Computed values

With PBEsol, we obtain for tetragonal YNi<sub>2</sub>Si<sub>2</sub> (#139) (on the lattice of YPd2Si2) a density of electronic states g(E) within roughly 0.2 eV on either side of the Fermi level of 0.680 states/eV per atom, a Drude plasma energy ħω_p averaged over directions of 4.594 eV, a bare in-plane plasma frequency ω<sub>p</sub>,ab of 4.262 eV, a Drude plasma frequency for light polarized along c of 5.195 eV, a ρ<sub>0λ</sub> averaged over transport directions of 12.07 10⁻¹⁶ Ω m² and a product of resistivity and electron mean free path in the ab plane of 13.00 10⁻¹⁶ Ω m². Calculations on orthorhombic HfTiSiGe (#47) with PBE yield a density of electronic states g(E) within roughly 0.2 eV on either side of the Fermi level of 0.519 states/eV per atom. Calculations on orthorhombic iridium monosilicide (#59) (at 8 GPa) with PBE yield a density of electronic states g(E) within roughly 0.2 eV on either side of the Fermi level of 0.447 states/eV per atom and an avg. Fermi velocity v<sub>F</sub> of 5.155 10⁵ m/s. With r2SCAN, we obtain for orthorhombic CrNbS<sub>4</sub> (#65) a density of electronic states g(E) within roughly 0.2 eV on either side of the Fermi level of 0.342 states/eV per atom, a spin polarisation near the Fermi level of 58.05 % and a largest local spin magnetic moment μ<sub>spin</sub> of 2.655 μB. With WC, we obtain for B2 VRu (Pm-3m) a density of electronic states g(E) within roughly 0.2 eV on either side of the Fermi level of 1.632 states/eV per atom and an avg. Fermi velocity v<sub>F</sub> of 2.962 10⁵ m/s. With r2SCAN, we obtain for hexagonal lutetium (#194) a density of electronic states g(E) within roughly 0.2 eV on either side of the Fermi level of 1.676 states/eV per atom and an avg. Fermi velocity v<sub>F</sub> of 2.993 10⁵ m/s. With PBEsol, we obtain for ZrTiN2 (P4/mmm) (+2.25% biaxial strain in the (100) plane) a density of electronic states g(E) within roughly 0.2 eV on either side of the Fermi level of 0.423 states/eV per atom, an avg. Fermi velocity v<sub>F</sub> of 7.162 10⁵ m/s, an energy relative to the unstrained structure of 17.98 meV atom⁻¹ and a ⟨σ<sub>∥</sub>⟩ (tension positive) of 11.52 GPa. With PBE, we obtain for cubic Li<sub>2</sub>PtGa (#216) a density of electronic states g(E) within roughly 0.2 eV on either side of the Fermi level of 0.346 states/eV per atom and an avg. Fermi velocity v<sub>F</sub> of 8.503 10⁵ m/s. With r2SCAN, we obtain for tetragonal Bi<sub>2</sub>RuAlO<sub>6</sub> (#123) a density of electronic states g(E) within roughly 0.2 eV on either side of the Fermi level of 0.236 states/eV per atom. With optB88-vdW, we obtain for rhombohedral TaNb<sub>3</sub>P<sub>4</sub> (#166) a density of electronic states g(E) within roughly 0.2 eV on either side of the Fermi level of 0.760 states/eV per atom. In experiments on Co (P63/mmc), the ordered moment is 1.71 μB (powder, for Co). With AM05, we obtain for hcp Co (P63/mmc) a density of electronic states g(E) within roughly 0.2 eV on either side of the Fermi level of 0.851 states/eV per atom, an avg. Fermi velocity v<sub>F</sub> of 3.480 10⁵ m/s, a spin polarisation near the Fermi level of -61.77 % and a largest local spin magnetic moment μ<sub>spin</sub> of 1.544 μB. When Ag (Fm-3m) is measured, the shear modulus is 28 GPa (fcc), the Young's modulus is 75.8 GPa (298 K), the C11 is 123 GPa and the C12 is 89.7 GPa (fcc, single crystal, 298 K). Calculations on fcc silver with PBE yield a density of electronic states g(E) within roughly 0.2 eV on either side of the Fermi level of 0.274 states/eV per atom, an avg. Fermi velocity v<sub>F</sub> of 13.93 10⁵ m/s, a G<sub>Hill</sub> of 27.49 GPa, an E<sub>VRH</sub> of 75.00 GPa, a single-crystal elastic constant C11 of 111.9 GPa and a single-crystal elastic constant C12 of 82.35 GPa. With r2SCAN+rVV10, we obtain for tetragonal CdGeSe<sub>2</sub> (#99) (on the lattice of CdSnSe2) a density of electronic states g(E) within roughly 0.2 eV on either side of the Fermi level of 0.172 states/eV per atom and an avg. Fermi velocity v<sub>F</sub> of 4.258 10⁵ m/s. With r2SCAN+rVV10, we obtain for tetragonal LaPd<sub>2</sub>Ge<sub>2</sub> (#139) (at 8 GPa) a density of electronic states g(E) within roughly 0.2 eV on either side of the Fermi level of 0.477 states/eV per atom. With PW91, we obtain for hexagonal RuIrGe (#194) a density of electronic states g(E) within roughly 0.2 eV on either side of the Fermi level of 0.705 states/eV per atom. Calculations on orthorhombic WVO<sub>4</sub> (#65) (-1% biaxial strain in the (001) plane) with PBE yield a density of electronic states g(E) within roughly 0.2 eV on either side of the Fermi level of 0.637 states/eV per atom, an energy relative to the unstrained structure of 3.395 meV atom⁻¹ and a ⟨σ<sub>∥</sub>⟩ (tension positive) of -4.794 GPa. With PBEsol, we obtain for a sheet of TaWSe4 a density of electronic states g(E) within roughly 0.2 eV on either side of the Fermi level of 0.553 states/eV per atom. With revPBE, we obtain for orthorhombic ZrTaSi<sub>2</sub> (#25) a density of electronic states g(E) within roughly 0.2 eV on either side of the Fermi level of 0.524 states/eV per atom and an avg. Fermi velocity v<sub>F</sub> of 5.671 10⁵ m/s. Calculations on hcp copper (+3% biaxial strain in the (11-20) plane) with PBEsol yield a density of electronic states g(E) within roughly 0.2 eV on either side of the Fermi level of 0.326 states/eV per atom and an avg. Fermi velocity v<sub>F</sub> of 9.694 10⁵ m/s. With PW91, we obtain for tetragonal TaNb (#129) a density of electronic states g(E) within roughly 0.2 eV on either side of the Fermi level of 1.459 states/eV per atom. With PBE, we obtain for orthorhombic FeCoMnNi (#47) (-2% uniaxial strain along [100]) a density of electronic states g(E) within roughly 0.2 eV on either side of the Fermi level of 1.341 states/eV per atom, an avg. Fermi velocity v<sub>F</sub> of 2.609 10⁵ m/s, a spin polarisation near the Fermi level of 35.91 % and a largest local spin magnetic moment μ<sub>spin</sub> of 1.636 μB. With PBEsol, we obtain for trigonal PtCuAl<sub>2</sub> (#156) a density of electronic states g(E) within roughly 0.2 eV on either side of the Fermi level of 0.382 states/eV per atom, an avg. Fermi velocity v<sub>F</sub> of 6.903 10⁵ m/s, a Drude plasma energy ħω_p averaged over directions of 6.882 eV, a bare in-plane plasma frequency ω<sub>p</sub>,ab of 6.733 eV, a Drude plasma frequency for light polarized along c of 7.170 eV and a ρ<sub>0λ</sub> averaged over transport directions of 9.214 10⁻¹⁶ Ω m². With LDA, we obtain for zirconium carbosulfide MAX phase (#194) (at 5 GPa) a density of electronic states g(E) within roughly 0.2 eV on either side of the Fermi level of 0.187 states/eV per atom. Calculations on hexagonal Ca<sub>7</sub>La (#187) (-2% biaxial strain in the (0001) plane) with r2SCAN yield a density of electronic states g(E) within roughly 0.2 eV on either side of the Fermi level of 1.386 states/eV per atom, an energy relative to the unstrained structure of 5.412 meV atom⁻¹ and a ⟨σ<sub>∥</sub>⟩ (tension positive) of -1.006 GPa. Calculations on tetragonal Ni<sub>6</sub>SbTe<sub>2</sub> (#107) (-1% biaxial strain in the (110) plane) with PBEsol yield a density of electronic states g(E) within roughly 0.2 eV on either side of the Fermi level of 0.672 states/eV per atom. Calculations on MAX-phase Ti<sub>2</sub>CGe with r2SCAN (remark: doubtful) yield a density of electronic states g(E) within roughly 0.2 eV on either side of the Fermi level of 0.394 states/eV per atom. Calculations on TiZrSi4 (Amm2) with r2SCAN yield a density of electronic states g(E) within roughly 0.2 eV on either side of the Fermi level of 0.204 states/eV per atom. Calculations on rhombohedral InBSb<sub>2</sub> (#160) (at 1 GPa) with PBEsol yield a density of electronic states g(E) within roughly 0.2 eV on either side of the Fermi level of 0.233 states/eV per atom and an avg. Fermi velocity v<sub>F</sub> of 4.935 10⁵ m/s. Calculations on AuCuIn8 (C222) with PBE (remark: doubtful) yield a density of electronic states g(E) within roughly 0.2 eV on either side of the Fermi level of 0.360 states/eV per atom. With SCAN, we obtain for Mg3Sn (P63/mmc) a density of electronic states g(E) within roughly 0.2 eV on either side of the Fermi level of 0.430 states/eV per atom. With r2SCAN, we obtain for hexagonal ZrTiGe<sub>2</sub> (#187) a density of electronic states g(E) within roughly 0.2 eV on either side of the Fermi level of 0.217 states/eV per atom and an avg. Fermi velocity v<sub>F</sub> of 3.882 10⁵ m/s. Calculations on hexagonal tantalum dioxide (#194) with LDA yield a density of electronic states g(E) within roughly 0.2 eV on either side of the Fermi level of 0.845 states/eV per atom.